formula, space group, system, method, remark, result, measured
NiSi2, Fm-3m, "+3% biaxial strain in the (111) plane, other dimensions held", GFN1-xTB (tight binding), -, E_strain 16.56 meV/atom; average in-plane stress (tensile positive) 5.311 GPa, -
Mg₂SbI, R3m, -, vdW-DF2, -, elastic stiffness constant C11 37.30 GPa; elastic stiffness constant C12 21.34 GPa; elastic stiffness constant C13 7.99 GPa; elastic stiffness constant C33 24.21 GPa; elastic stiffness constant C44 -1.43 GPa, -
ZnSiN₂, P2₁/c, -1.5% isotropic strain within the (001) plane, LDA, -, theoretical smallest valence-to-conduction band gap at the same k-point 3.783 eV, -
Ba2CaHf3O9, Cmmm, -, MACE-MPA-0 (machine-learned potential), -, lowest zone-center optical phonon frequency (negative if imaginary) -130.1 1/cm, -
calcium zirconium phosphide CaZrP₂, R-3m, -, BLYP, -, elastic stiffness constant C33 130.7 GPa; elastic stiffness constant C44 56.68 GPa; Poisson's ratio (Hill) 0.221; aggregate compressional wave velocity VP 6.299 km s⁻¹; polycrystalline transverse sound velocity 3.769 km s⁻¹; θD from the mean sound velocity 441.4 K, -
As₂Se₃, C2/m, uniaxially strained by -1% along [001], PBE+D3(BJ), -, V/N 22.8 Å³ per atom, unstrained As2Se3 (C2/m): volume = 23.13 Å³/atom (diffraction)
PdRuGeSi, Pmn21, -, PBE, -, density ρ 8.582 g/cc; mean nearest-neighbor separation 2.459 Å; cell length a 3.180 Å; length of lattice vector b 5.728 Å; cell parameter along the c axis 6.548 Å; avg. NN distance at the Ru site (10 neighbors) 2.711 Å, -
YScAs2, P4/mmm, -, MACE-MPA-0 (machine-learned potential), without LO-TO splitting, highest phonon wavenumber at q = 0 (without LO–TO splitting) 222 1/cm, -
tantalum platinum germanide TaPtGe, P4/nmm, at a pressure of 2 GPa, r2SCAN, -, electronic DOS in a window of about ±0.2 eV centered on the Fermi energy 0.641 states/eV per atom, -
niobium ruthenium iridium oxide Nb₂RuIrO₈, Cmmm, -, PBE, -, cell length a 6.589 Å; length of lattice vector b 6.673 Å; cell parameter along the c axis 6.261 Å; density ρ 7.323 g/cc; mean nearest-neighbor separation 2.018 Å; d_min(O–first shell) 2.005 Å, -
lithium magnesium phosphide LiMgP, P4/nmm, -, PBEsol, -, enthalpy of formation -0.70 eV atom⁻¹, -
scandium germanide ScGe, Cmcm, -, PBE, -, electronic DOS in a window of about ±0.2 eV centered on the Fermi energy 0.519 states/eV per atom; average band velocity magnitude at EF 4.348 10⁵ m/s; direction-averaged Drude plasma frequency 3.816 eV; (ρλ)_avg over directions 15.85 10⁻¹⁶ Ω m², -
TaW₃S₂Se₆, Pm, -, GFN1-xTB (tight binding), -, lowest zone-center optical phonon frequency (negative if imaginary) 21.28 1/cm, -
PdNiGeSi, Pmn2₁, -, r2SCAN, -, electronic DOS in a window of about ±0.2 eV centered on the Fermi energy 0.242 states/eV per atom, -
gallium aluminum arsenide GaAlAs₂, P3m1, in the unit cell of GaAlP₂, HSE06@PBE, -, theoretical smallest valence-to-conduction band gap at the same k-point 2.073 eV, -
TaSTe, R3m, -, PBE+D3(BJ), -, electronic DOS in a window of about ±0.2 eV centered on the Fermi energy 0.970 states/eV per atom; average band velocity magnitude at EF 2.186 10⁵ m/s, -